zinc-blende MgO | PBE0 | theoretical VBM–CBM gap 5.9 eV; vs experimental value: MgO (NaCl type, Fm-3m): band gap 8.0 eV
monoclinic AlGaO₃ | PBE+D3(BJ) | theoretical VBM–CBM gap 3.4 eV; vs experimental value: AlGaO3 (alloy, R-3c): band gap 6.45 eV (film, XPS energy-loss onset)
As2 Ge2 Te5 (space group P-3m1) | HSE06@PBE (remark: doubtful: the k-points may have missed a band edge, or a crossing of bands) | theoretical VBM–CBM gap 0.5 eV
PdNiSi2 (space group P21/m), -0.5% biaxial strain in the (001) plane | WC | theoretical VBM–CBM gap 0.0 eV